Crystal, Symmetry, Case, Theory, Volume [Å^3/atom], observed
lanthanum stannate pyrochlore, -, -, PET-OMat-S+D3(BJ) (machine-learned potential), 14, -
C3H3BrO2, Cmc21, at 2 GPa, r²SCAN+D3(BJ), 11, "C3H3BrO2 (Cmc21) at ambient pressure: volume = 12.01 Å³/atom (100 K, diffraction)"
TiCo4Al3, P4/mmm, -2.4% biaxial strain in the (110) plane, PET-OMat-S (machine-learned potential), 12, -
Sc2H2FBr3, P3m1, -, HSE06+D3, 17, -
La3TaS7, Cmcm, -, PET-OMAD-S+D3(BJ) (machine-learned potential), 22, -
Nb4MgC2As, P-6m2, -, r²SCAN, 15, -
LaGa2, P6/mmm, -, HISS, 24, volume = 23.79 Å³/atom (diffraction)
LaNi4Pb, Cmmm, -, MACE-MPA-0 (machine-learned potential), 17, -
LiO3 (lithium ozonide), Imm2, -, PET-MAD-S 1.6 (machine-learned potential), 9, volume = 9.78 Å³/atom (diffraction)
YRuPO, P4/nmm, (001) in-plane biaxial strain of +1%, r²SCAN, 16, -
Ni6SiSb, P4/mmm, -, BLYP, 12, -
Zr4N2O5, I4cm, -, HSE06, 12, -
corundum-type vanadium(III) oxide, -, -, r²SCAN, 10, volume = 9.86 Å³/atom (diffraction)
Rb3CrH6, Fm-3m, -, r²SCAN, 17, -
Ga7AlTe2Se6, P3m1, at 6 GPa, r²SCAN+D3(BJ), 23, -
TlGaSSe, P3m1, -, LDA, 25, -
Cu3Al5, C2/m, at 16 GPa, r²SCAN, 12, -
Pt4Co4Ga, I4/mmm, -, LDA, 13, -
HfZrTiSe6, Cm, uniaxially strained by +1% along [100], rev-vdW-DF2, 24, -
Ti3Ru3C4, P3m1, -, r²SCAN, 12, -
Bi2RuTiO6, C2/m, at 4 GPa, PBEsol, 12, -
SiO2, C2/m, -, SevenNet-0 (machine-learned potential), 19, volume = 20.74 Å³/atom (diffraction)
Ti2PtCuAl2, P-6m2, uniaxially strained by -2.4% along [1-100], PBEsol, 15, -
Sc2BiSbO6, R3, -, HSE06, 15, -